Simulation summary

## PtCo3Ni (space group R3m), +0.75% uniaxial strain along [010]
HSEsol results
net magnetic moment μ: 1.43 Bohr magnetons per atom

## orthorhombic Ir₅Co (space group Amm2), spins up-up-down-down
AM05 results
net magnetic moment μ: 0.00 Bohr magnetons per atom

## orthorhombic CrCu₅ (space group Cmmm)
LDA results
net magnetic moment μ: 0.58 Bohr magnetons per atom

## tetragonal Sr₃TiFe₂O₉ (space group P4/mmm)
LDA results
net magnetic moment μ: 0.45 Bohr magnetons per atom

## monoclinic V₂Co₃Ni (space group C2)
TM results
net magnetic moment μ: 0.37 Bohr magnetons per atom

## Ta2MnSe4 (space group C2/m), spins up-up-down
LDA results
net magnetic moment μ: 0.22 Bohr magnetons per atom

## FePd2Zn (space group I4/mmm), spins 90° spiral
r2SCAN results
net magnetic moment μ: 0.00 Bohr magnetons per atom

## rutile VO₂, +4.5% shear strain between [001] and [100]
r2SCAN results
net magnetic moment μ: 0.33 Bohr magnetons per atom

## tetragonal ScTiCu₄Ga₂ (space group P4/mmm)
r2SCAN results
net magnetic moment μ: 0.13 Bohr magnetons per atom

## tetragonal Co₄Pt₅Cd (space group P4/mmm), on the lattice of Co4Pt5Zn
r2SCAN results
net magnetic moment μ: 0.99 Bohr magnetons per atom

## LaCoSiP (space group P4/nmm), on the lattice of LaIrSiP
HSE06 results
net magnetic moment μ: 0.15 Bohr magnetons per atom

## full-Heusler Co₂FeGa
LDA results
net magnetic moment μ: 1.22 Bohr magnetons per atom
expt.: net moment 1.26 μB/atom